DFT results

beta-N4Si3 / HSE06@PBE / theoretical smallest direct gap: 5.917 eV; vs observed: N4Si3 (Fd-3m): band gap 4.85 eV (powder, soft X-ray emission and absorption)
BiInBr6, sheet, +4.8% biaxial strain in its plane / GGA-PBEsol / mean distance to the nearest neighbour: 2.729 Å / height between the outermost atoms: 3.124 Å / shortest distance from Br to its first shell of neighbours: 2.706 Å / longest distance from Br to its first shell of neighbours: 2.895 Å